DFT results

When the (0001) surface of TaGe2 in P6222 (6.7 Å film) is calculated with PET-OMAD-S (machine-learned potential) (remark: doubtful), the surface energy per unit area is 1.8 J/m².

We ran HSE06 on the (1 0 0) facet of ScSnSe$_{2}$I in I$\bar{4}$m2 (9.0-Å-thick slab) and found that its electron affinity χ is 4.1 eV.

We ran LDA on the (110) surface of TaNbC2 in P4/mmm (4.4 Å film) (remark: doubtful) and found that its DOS within ~0.2 eV of E$_{F}$ is 0.401 states/eV per atom.

We ran PET-MAD-S 1.6 (machine-learned potential) on SnGe$_{3}$AsS$_{2}$Cl in Pm (remark: doubtful: it includes the strain energy of another functional's geometry) and found that its formation energy is -0.2 eV/atom.

When the (1 1 0) facet of CdIn in P4/nmm (4.5-Å-thick slab) is calculated with PBEsol (remark: doubtful: the k-mesh, or the interpolation on it, may be too coarse), the DOS within ~0.2 eV of E$_{F}$ is 0.699 states/eV per atom.

We ran r2SCAN+SOC on the (0001) facet of Ge in P6$_{3}$/mmc (7.4-Å-thick slab) and found that its DOS within ~0.2 eV of E$_{F}$ is 0.434 states/eV per atom.

We ran PET-MAD-S 1.6 (machine-learned potential) on neutral interstitial aluminum in Cu$_{2}$InAlSe$_{4}$ in I$\bar{4}$ (32-atom supercell, referenced to the pure elements) and found that its E$_{f}$ is 2.5 eV.

When the (0 0 1) facet of C54 TiSi$_{2}$ in Fddd (8.5-Å-thick slab) is calculated with PET-MAD-S 1.6 (machine-learned potential), the surface energy per unit area is 1.9 J/m².

When Nb$_{2}$GeS in Imm2 is calculated with PBEsol, the formation energy is -0.8 eV/atom.

We ran PET-OMat-S (machine-learned potential) on a neutral W-on-Mo antisite (site 2 of 2) in WMo2ReS8 in Pmm2 (24-atom cell, from the pure elements) (remark: doubtful: it includes the strain energy of another functional's geometry) and found that its E$_{f}$ is 0.3 eV.

When a sheet of TiSnSe$_{4}$ in P2/m (layer number N = 1) is calculated with LDA (remark: doubtful: it includes the strain energy of another functional's geometry), the formation energy is -0.6 eV/atom.

We ran PET-OMAD-S (machine-learned potential) on the (0 0 1) facet of ScAlO$_{3}$ perovskite (5.0-Å-thick slab) and found that its surface energy per unit area is 1.8 J/m².

We ran PBEsol on the (1 0 0) facet of WTiO$_{4}$ in I$\bar{4}$m2 (3.9-Å-thick slab) and found that its DOS within ~0.2 eV of E$_{F}$ is 0.479 states/eV per atom.

We ran PBEsol on TlGaTe$_{2}$ in I4/mcm and found that its atomic volume is 29 Å³/atom. Experiment gives it a volume of 30.48 Å³/atom (diffraction).

We ran PBEsol on the (001) surface of RuCu2 in I4/mmm (17.5 Å film) and found that its DOS within ~0.2 eV of E$_{F}$ is 0.932 states/eV per atom.

We ran PBE on MgTiO$_{3}$ in R32 and found that its average electron effective mass is 2.16 m_e.

When a neutral nitrogen-site vacancy (site 3 of 3) in TaNb$_{4}$N$_{5}$ in P$\bar{6}$m2 (40-atom supercell, referenced to the pure elements) is calculated with SevenNet-0 (machine-learned potential), the E$_{f}$ is 3.2 eV.

When the (1 0 0) facet of bct Sn in I4/mmm (9.9-Å-thick slab) is calculated with PBEsol, the work function Φ is 4.2 eV. As measured, Sn (I41/amd) has a work function of 4.4 eV ((100) face).

We ran SCAN on pyrite-type NiS2 in Pa-3 and found that its DOS within ~0.4 eV of E$_{F}$ is 0.706 states/eV per atom.

We ran LDA on a neutral Co-on-Fe antisite (next to 3 Co, 6 Fe, 3 Ni and 2 Pt) in Fe3CoPtNi in P3m1 (36-atom cell) (remark: doubtful) and found that its net magnetic moment of the simulation cell (spin only) is 57.58 Bohr magnetons.

We ran PBEsol on Ga$_{2}$B$_{3}$N$_{2}$P$_{3}$ in Cm and found that its DOS within ~0.4 eV of E$_{F}$ is 0.148 states/eV per atom.

When aluminum on the tin site (next to 4 Ge) in SnSiGe$_{2}$ in P3m1 (1 of 8 replaced) is calculated with PBE, the a is 4.141 Å, the c-axis lattice parameter is 13.73 Å, the average distance from the dopant site to its 4 nearest neighbors is 2.490 Å and the per-atom volume change ΔV/V$_{0}$ is -1.607 %.

When zinc on the indium site in Hf$_{2}$InC MAX phase (1 of 8 replaced) is calculated with PBEsol, the a is 3.279 Å, the c-axis lattice parameter is 14.67 Å, the average distance from the dopant site to its 12 nearest neighbors is 3.172 Å and the per-atom volume change ΔV/V$_{0}$ is -0.696 %.

We ran PBEsol on the (11$\bar{2}$0) facet of LaY$_{2}$ in P$\bar{6}$m2 (3.6-Å-thick slab) and found that its nearest-neighbor distance averaged over all atoms is 3.393 Å, its film thickness (nucleus to nucleus) is 1.913 Å and its shortest interatomic distance is 3.358 Å.

When ZnGeFe$_{4}$O$_{8}$ in F$\bar{4}$3m is calculated with PW91 (remark: doubtful: it includes the strain energy of another functional's geometry), the formation energy is -1.4 eV/atom.

We ran PBE on iron on the nickel site in breithauptite (NiSb) in P6$_{3}$/mmc (Fe doping level: 25%) and found that its DOS within ~0.4 eV of E$_{F}$ is 0.643 states/eV per atom.

When the (0001) facet of β-Si$_{3}$N$_{4}$ in P6$_{3}$/m (7.2-Å-thick slab) is calculated with PET-OMat-S (machine-learned potential), the surface energy per unit area is 2.7 J/m². When Si3N4 (phase not stated) is measured, the mean surface energy is 1.8 J/m² (clean powder surface).

We ran r2SCAN+D3(BJ) on a neutral Sr vacancy in SrAlGeH in P3m1 (36-atom cell, from the pure elements) (remark: doubtful: it includes the strain energy of another functional's geometry) and found that its E$_{f}$ is 5.0 eV.

We ran HSE06@PBE on a sheet of WMoTe$_{4}$ in Cm (2L) (remark: doubtful) and found that its E$_{vac}$ − E$_{VBM}$ is 4.8 eV.

We ran PBE on a neutral Li interstitial in rock-salt CaSe in Fm-3m (32-atom cell) (remark: doubtful) and found that its net magnetic moment of the simulation cell (spin only) is 0.000 Bohr magnetons and its highest spin magnetic moment among all atomic sites is 0.000 Bohr magnetons.

We ran PET-OMat-S (machine-learned potential) on a neutral tungsten-on-molybdenum antisite defect in TaWMoP$_{3}$ in Amm2 (30-atom supercell, referenced to the pure elements) and found that its E$_{f}$ is 0.5 eV.

We ran PBEsol on a (001) film of NiSi (about 8 Å thick, with Pt for the outermost Ni) and found that its nearest-neighbor distance averaged over all atoms is 2.287 Å, its out-of-plane distance between the outermost atoms is 7.561 Å and its d$_{NN}$ between a substituted site and the rest of the film is 2.386 Å.